According to GGA-PBEsol, the beta-zirconium monosilicide (0 0 1) surface (13.1 Å slab) has a work function Φ of 3.64 eV. According to HSE, the (001) surface of TeO2 (P43212) (11.2 Å film) has an E_vac − E_VBM of 6.82 eV. According to GGA-PBEsol, the eta-AuSn4 (1 1 0) surface (Ccce) (5.8 Å slab) (remark: doubtful: it includes the strain energy of another functional's geometry) has a surface formation energy of 0.49 J/m^2. According to GGA-PBEsol, Si3CGe2 (I-4m2) has a density of states N(E) averaged over approximately EF ± 0.4 eV of 0.131 states/eV per atom. At the GGA-PBEsol level, the (110) surface of HfTiO4 (C2/m) (10.9 Å film) shows a mean nearest-neighbour (NN) spacing of 1.896 Å, a vertical distance between the film's topmost and bottommost nuclei of 9.594 Å and a min. internuclear distance of 1.782 Å. According to GGA-PBE, the Al3NiRu2 (0 1 0) surface (Cmmm) (12.3 Å slab) (remark: doubtful: it includes the strain energy of another functional's geometry) has a surface formation energy of 2.19 J/m^2. According to GGA-PBEsol, the (001) surface of B20 MnSi (P213) (8.9 Å film) has a net magnetization of 0.73 μB/atom. At the PBE0 level, an As substitutional on S (As_S) in KS2Y (R-3m) (12.5% As doping) shows a computed max. energy gap near EF of 1.942 eV, a computed energy gap between occupied and unoccupied states of 0.000 eV, a total magnetization of the cell of 1 Bohr magnetons and a largest local spin magnetic moment μ_spin of 0.340 Bohr magnetons. In experiments on KS2Y (R-3m), the band gap is 4.01 eV (doped, band edge in photoluminescence excitation). At the GGA-PBEsol level, AgC2KMo2 (P-6m2) shows an E_form of 0.52 eV per atom. At the MACE-MPA-0+D3(BJ) (machine-learned potential) level, the KLaO6Ti2 (1 0 0) surface (I-42m) (8.2 Å slab) shows a surface formation energy of 1.23 J/m^2. According to GGA-PBE, the CaGeSi (11-20) surface (R3m) (3.9 Å slab) has a mean nearest-neighbour (NN) spacing of 2.563 Å, a vertical distance between the film's topmost and bottommost nuclei of 2.245 Å and a min. internuclear distance of 2.375 Å. According to DFT-LDA, β-plumbous oxide (Pbcm) has a computed band-gap energy of 1.99 eV. Experiment gives PbO (Pbcm) a band gap of 2.5 eV (orthorhombic beta). According to GGA-PBE, the α-cristobalite germanium(IV) oxide (0 0 1) surface (7.3 Å slab) has a mean nearest-neighbour (NN) spacing of 1.743 Å, a vertical distance between the film's topmost and bottommost nuclei of 6.879 Å and a min. internuclear distance of 1.661 Å. At the PBE+D3(BJ) level, a N substitutional on Se (N_Se) in hafnium(IV) selenide (HfSe2) (P-3m1) (-1.5% (0001) epitaxial strain, dopant fraction 1/18) shows a lattice constant a of 3.660 Å, a lattice constant c of 6.103 Å, an average bond length at the dopant site (3 nearest neighbors) of 2.039 Å and a lattice volume change on a per-atom basis of -0.183 %. At the revPBE level, the Al4CuRu (11-20) surface (R-3m) (6.2 Å slab) shows a density of states N(E) averaged over approximately EF ± 0.2 eV of 0.646 states/eV per atom. At the PET-OMat-S (machine-learned potential) level, the ordered GeS0.2Te0.8 (0 1 0) surface (Cm) (8.2 Å slab) shows a surface formation energy of 0.21 J/m^2. At the GGA-PBEsol level, cubic perovskite calcium metastannate shows a lattice constant a of 4.023 Å, a theoretical density of 5.272 g/cm^3, a mean nearest-neighbour (NN) spacing of 2.178 Å and an average distance from Ca to its 12 nearest neighbors of 2.845 Å. In the lab, CaSnO3 (Pm-3m) shows a = 3.8 Å (diffraction). In the lab, CaSnO3 (perovskite type, Pnma) shows a density of 5.572 g/cm³ (X-ray cell volume). At the optB86b-vdW level, CuO2Sn (P4mm) shows a computed band-gap energy of 0.00 eV. At the MS2 level, the Ba2P (10-11) surface (R-3m) (11.7 Å slab) shows a work function Φ of 1.93 eV. At the GGA-PBEsol level, a (11-20) film of Ta2BP (about 8 Å thick (on the ordered crystal's own axes), with C for the outermost B) shows a density of states N(E) averaged over approximately EF ± 0.2 eV of 0.547 states/eV per atom. At the PBE0@PBE level, a 2D sheet of ordered GaSe0.25S0.75 (Cm) (N = 2 layers) (remark: doubtful) shows an E_vac − E_VBM of 6.74 eV. According to WC, the Pt2Mo-type Ni2V (0 0 1) surface (Immm) (11.3 Å slab) (remark: doubtful: it includes the strain energy of another functional's geometry) has a surface formation energy of 3.05 J/m^2. At the r²SCAN level, the N4Ta3W (1 0 0) surface (Imm2) (4.4 Å slab) shows a surface formation energy of 3.15 J/m^2. At the TPSS level, ordered Ga0.375Al0.625As (Cm) (remark: doubtful: it includes the strain energy of another functional's geometry) shows an E_form of -0.43 eV per atom.